DFT results

Compound, Symmetry, Case, Theory, Remark, Result, experiment
(100)-oriented cubic Ru2ZrHf surface, "Fm-3m, cubic", -, r2SCAN meta-GGA, -, work function 3.34 eV, -
triclinic VAgP2Se6, "P1, triclinic", -, r²SCAN+rVV10, -, density 4.91 g/cm³; energy above competing phases -24 meV/atom; cohesive energy 3.51 eV/atom, -
Ag2GaBS4, I-4, (102) surface, r2SCAN meta-GGA, -, surface energy 0.42 J/m², -
tetragonal GaZnAgS3, "I-42d, tetragonal", -, G0W0 from r²SCAN (with r²SCAN's spin-orbit coupling added), -, theoretical least direct gap by G0W0 with spin-orbit coupling 2.54 eV; theoretical excess of the least direct gap over the band gap by G0W0 with spin-orbit coupling 0.00 eV, -
hexagonal FeNbB, "P-62m, hexagonal", -, r2SCAN meta-GGA, -, net magnetic moment 0.12 μB per atom, -
(113)-oriented orthorhombic Ni5ThSi3 surface, "Cmcm, orthorhombic", non-spin-polarized, r2SCAN meta-GGA, -, surface energy 1.89 J/m², -
triclinic H12O4HfRuF12, "P-1, triclinic", -, r²SCAN+rVV10, -, bulk modulus 16 GPa, -
orthorhombic Sc4As3S, "Cmmm, orthorhombic", -, r²SCAN+rVV10, -, volume 19.6 Å³ per atom, -
(11-20)-oriented hexagonal Cs3Te2S surface, "P-62m, hexagonal", -, band alignment in G0W0 (on r²SCAN's bands), about 0.7 eV more on a face of like energy, ionisation energy by G0W0 4.03 eV; electron affinity by G0W0 at the most stable face 1.60 eV, -
quartz-type AlAsO4, -, -, r2SCAN meta-GGA, -, volume 13.8 Å³ per atom, volume 13.68 Å³/atom (diffraction)
Cs2Sn2O3, I213, -, r2SCAN meta-GGA, -, density 4.99 g/cm³; energy above competing phases 10 meV/atom; cohesive energy 3.91 eV/atom, "Cs2Sn2O3 (orthorhombic, Pnma): density 4.84 g/cm³"
orthorhombic CuGeAsS, "Pmn21, orthorhombic", -, an optimally tuned hybrid (PBE-based), -, tuned share of exact exchange at short range 24.2 %; spread of the Wannier function that it's tuned on 0.97 Å², -
tetragonal GaHg2CuTe4, "I-4, tetragonal", -, r2SCAN meta-GGA, -, volume 31.1 Å³ per atom, -
(110)-oriented B2 ZnTi surface, "Pm-3m, cubic", -, r2SCAN meta-GGA, -, surface energy 2.08 J/m², -
(001)-oriented tetragonal Cd2HgMgSe4 surface, "I-42m, tetragonal", -, r2SCAN meta-GGA, -, surface energy 0.48 J/m², -
monoclinic CdCu2GeSeS3, "Cm, monoclinic", -, r2SCAN meta-GGA, -, volume 20.5 Å³ per atom, -